Calculated properties

ordered Cd0.75Zn0.25Se0.75Te0.25 (P3m1) was studied in PET-MAD-S 1.6 (machine-learned potential), where its E_f equals -0.73 eV per atom.
Within PBEsol, V2Ru2Pt3Au (Fmmm) is found to have an E_f of -0.25 eV per atom.
Within LDA, MgI2 (R-3m) is found to have an E_f of -1.57 eV per atom. When MgI2 (P-3m1) is measured, the formation enthalpy is -364 kJ/mol (298 K).
Within r2SCAN, Eu4PtPd (C2/m) is found to have an E_f of -0.62 eV per atom.
Within r2SCAN+SOC, Cu3AuN (Pm-3m) is found to have an E_f of 0.15 eV per atom.
Li2SbTe (Amm2) was studied in rev-vdW-DF2, where its E_f equals -0.44 eV per atom.
Within PET-MAD-S 1.6 (machine-learned potential), TiIrAl3 (P3m1) is found to have an E_f of -0.53 eV per atom.
Hf3Ti6CN2 (C2/m) was studied in PET-OMat-S (machine-learned potential), where its E_f equals -0.84 eV per atom.
KAuS (Cmcm) was studied in LDA, where its E_f equals -0.78 eV per atom.
Within r2SCAN+rVV10, Ni6BSi2 (P-62m) is found to have an E_f of -0.48 eV per atom.
Within LDA, Ti2N (Pmmn) is found to have an E_f of -1.54 eV per atom. In experiments on Ti2N (P42/mnm), the formation enthalpy is -397.4 kJ/mol, or -1.373 eV/atom (handbook value quoted as experimental).
monoclinic NiP2 (C2/c) was studied in r2SCAN, where its E_f equals -0.42 eV per atom. When NiP2 (C2/c) is measured, the formation enthalpy is -30.9 kcal/mol (298 K).
Mn3Co4Pb (I4/mmm) was studied in PBEsol, where its E_f equals 0.15 eV per atom.
Within HSE06, Mo2Ga (I4/mmm) (remark: doubtful: it includes the strain energy of another functional's geometry) is found to have an E_f of -0.08 eV per atom.
Within PET-OMat-S (machine-learned potential), MgHg2ZnTe4 (I-42m) is found to have an E_f of -0.41 eV per atom.
Within rSCAN, YNi2GeP (I4mm) (remark: doubtful: it includes the strain energy of another functional's geometry) is found to have an E_f of -0.93 eV per atom.
In5Al2GaN8 (Cm) was studied in r2SCAN, where its E_f equals -0.48 eV per atom.
Within SG4, FrRbSe3S (Cm) is found to have an E_f of -0.54 eV per atom.
HfAgNiCu (Pmmm) was studied in LDA, where its E_f equals -0.06 eV per atom.
Within PBEsol, Au2AgNiIn2 (C2) is found to have an E_f of -0.05 eV per atom.
Within HSE06, YInOSe2 (P4/nmm) is found to have an E_f of -1.92 eV per atom.
WTiZr2S8 (C2/m) was studied in PET-MAD-S 1.6 (machine-learned potential), where its E_f equals -1.40 eV per atom.
Within r2SCAN, Ir2MgAl (P4/mmm) is found to have an E_f of -0.76 eV per atom.
CaCu2Te2 (P-3m1) was studied in SevenNet-l3i5 (machine-learned potential), where its E_f equals -0.64 eV per atom.
Within PBEsol, CaLa2Ga3 (P4/mmm) is found to have an E_f of -0.52 eV per atom.
NbRhAu (I4mm) was studied in RPA@r2SCAN, where its E_f equals -0.33 eV per atom.
Ta3WN4 (P-6m2) was studied in PET-OMat-S (machine-learned potential), where its E_f equals -0.97 eV per atom.
NiCuIn4 (P4/mmm) was studied in r2SCAN+rVV10, where its E_f equals -0.14 eV per atom.
La2Pd2PNO2 (P4mm) was studied in HSE06 (remark: doubtful: this method may have relaxed the cell to another structure than the given one), where its E_f equals -1.67 eV per atom.
Sc2HfN (Immm) was studied in PET-OMAD-S (machine-learned potential), where its E_f equals -1.03 eV per atom.
Within HSE06, NaBaBiWO6 (F-43m) is found to have an E_f of -2.05 eV per atom.
ScTiSnN (P-3m1) was studied in r2SCAN+SOC, where its E_f equals -1.29 eV per atom.